Computed values

hexagonal Ba3NAs in P6_3/mmc, no. 194
functional: DFT (PBEsol)
volume per atom: 29 Å³ per atom

orthorhombic TiW6Ga in Amm2, no. 38
functional: optB88-vdW
volume per atom: 16 Å³ per atom

cubic Pd in Fm-3m, no. 225
functional: DFT (PBEsol)
directionally averaged linear coefficient of thermal expansion (CTE) at 300 K: 10.29 ppm/°C
Grüneisen parameter at 300 K: 2.210
experimental value: linear thermal expansion coefficient = 12 10⁻⁶/K (273 to 573 K), Grüneisen parameter = 2.23 (fcc)

rhombohedral ThCdNAs in R-3m, no. 166, uniaxial strain ε = +0.75% along [11-20]
functional: DFT (r2SCAN)
theoretical energy gap: 0.8 eV

SrAg in R-3m
functional: DFT (PBEsol)
remark: without LO-TO splitting
ω_max(Γ): 163 cm-1

tetragonal BaTeSe2 in P4mm, no. 99
functional: HSE12s
volume per atom: 32 Å³ per atom

BaCa2SeO6 in R-3, -2% biaxial strain in the (0001) plane
functional: DFT (r2SCAN)
a: 5.860 angstrom
c lattice constant: 13.97 angstrom
volumetric mass density: 4.706 g cm⁻³
⟨dNN⟩: 1.980 angstrom
minimum distance from Se to its nearest neighbors: 1.807 angstrom
maximum distance from Se to its first-shell neighbors: 1.807 angstrom

scheelite-type ScVO4 in I41/a
functional: GW (G₀W₀@r²SCAN)
theoretical energy gap: 4.0 eV
experimental value: ScVO4 (I41/amd): optical gap = 3.49 eV (77 K, lowest band of the luminescence excitation spectrum)

rhombohedral Sr3CaN2F2 in R-3m, no. 166
functional: PET-MAD-S 1.6 (machine-learned potential)
bulk modulus B: 60 GPa

YNi2B2C in I4/mmm
functional: DFT (r2SCAN)
density of electronic states g(E) within roughly 0.2 eV on either side of the Fermi level: 0.494 states/eV per atom
free-carrier plasma energy averaged over all directions: 4.748 eV
intraband plasma energy for polarisation parallel to the basal plane: 4.879 eV
unscreened plasma frequency along c: 4.474 eV
⟨ρλ⟩ (orientational average): 9.582 10⁻¹⁶ Ω m²
ρλ perpendicular to the c-axis: 9.102 10⁻¹⁶ Ω m²
experimental value: plasma energy = 4.25 eV (reflectance and EELS), plasma energy = 4.25 eV (by reflectance and electron energy loss)

MgCdS2 in P-4m2, -3.6% biaxial strain in the (001) plane, other dimensions held
functional: DFT (r2SCAN)
⟨dNN⟩: 2.412 angstrom
minimum distance from Mg to its nearest neighbors: 2.387 angstrom
maximum distance from Mg to its first-shell neighbors: 2.387 angstrom

orthorhombic CaYC4 in Cmmm, no. 65, uniaxial strain ε = +3% along [001]
functional: hybrid DFT (HSE06)
density of electronic states g(E) within roughly 0.2 eV on either side of the Fermi level: 0.133 states/eV per atom
strain energy: 5.345 meV per atom
σ (uniaxial, tension positive): 3.854 GPa

hexagonal InYO2 in P6_3/mmc, no. 194
functional: SevenNet-0 (machine-learned potential)
remark: doubtful: it relaxed to a cell whose proportions differ from the given one's by over 8%
minimum optical phonon frequency ω_min at the Γ point (imaginary modes negative): -40.09 cm-1

triclinic ZnTaVO6 in P1, no. 1
functional: hybrid DFT (HSE06)
θD from elastic constants: 298.2 K

Mg5S4Te in I-4m2
functional: PBE0-1/3
theoretical energy gap: 3.7 eV

orthorhombic FrCs3Br4 in Cmmm, no. 65, biaxially strained by -1.5% in the (010) plane
functional: DFT (PBEsol)
theoretical energy gap: 4.2 eV

trigonal Sc2CuGa3 in P3m1, no. 156
functional: hybrid DFT (HSE06)
volume per atom: 17 Å³ per atom

orthorhombic Ga3BP3As in Amm2, no. 38, at the lattice parameters of Ga3BP3Sb
functional: DFT (r2SCAN)
⟨dNN⟩: 2.225 angstrom
mean As-site bond distance (CN = 4): 2.403 angstrom

rhombohedral LaAgGa2 in R-3m, no. 166
functional: DFT (PBEsol)
second-order elastic constant C13: 52.18 GPa
second-order elastic constant C33: 85.70 GPa
second-order elastic constant C44: 46.43 GPa
free-carrier plasma energy averaged over all directions: 4.280 eV
intraband plasma energy for polarisation parallel to the basal plane: 4.548 eV
unscreened plasma frequency along c: 3.687 eV

rhombohedral Cu4Ni2Sn3Sb3 in R32, no. 155, biaxially strained by +1% in the (11-20) plane
functional: DFT (PBEsol)
minimum optical phonon frequency ω_min at the Γ point (imaginary modes negative): 76.95 cm-1

tetragonal CsLiZnSe2 in I-4m2, no. 119
functional: HLE17
orientationally averaged effective hole mass (harmonic average): 0.883 m_e

hexagonal Ti6InGe in P-6m2, no. 187
functional: HISS
theoretical energy gap: 0.0 eV

monoclinic InGa3AlAs2Sb3 in Cm, no. 8
functional: r²SCAN+rVV10
electron effective mass m*: 0.05 m_e

tetragonal AuSbO4 in I-4, no. 82
functional: DFT (PBEsol)
remark: doubtful: two programs disagree under PBEsol
formation energy: -0.7 eV per atom

tetragonal ZrTaSi in I4/mmm, no. 139
functional: DFT (PBEsol)
bulk modulus B: 166 GPa

tetragonal Sn3Ge2Si in I-4m2, no. 119
functional: DFT (PBEsol)
formation energy: 0.1 eV per atom

monoclinic AlGaTe3 in Cc, no. 9
functional: TPSSh
remark: doubtful: it includes the strain energy of another functional's geometry
alloy formation enthalpy from the Imm2 parent compounds Al2Te3 and Ga2Te3: 0.348 meV per atom

tetragonal Cd2TeS in P-4m2, no. 115
functional: PET-OMAD-S (machine-learned potential)
volume per atom: 29 Å³ per atom

tetragonal Hf2GaBi3 in P-4m2, no. 115, at 3 GPa
functional: optB88-vdW
density of electronic states g(E) within roughly 0.2 eV on either side of the Fermi level: 0.464 states/eV per atom

tetragonal Ga4PAs2Sb in I-4, no. 82
functional: hybrid DFT (HSE06)
theoretical direct gap Eg,dir: 1.178 eV

tetragonal Ta4TiW5 in P4/mmm, no. 123
functional: DFT (PBEsol)
density of electronic states g(E) within roughly 0.2 eV on either side of the Fermi level: 0.885 states/eV per atom
G_VRH: 73.73 GPa
aggregate Young's modulus Y (VRH): 201.5 GPa
second-order elastic constant C11: 365.8 GPa
second-order elastic constant C12: 184.1 GPa
second-order elastic constant C13: 201.9 GPa

LaNi3Cu2 in P6/mmm, -2.4% biaxial strain in the (0001) plane
functional: HISS
volume per atom: 14 Å³ per atom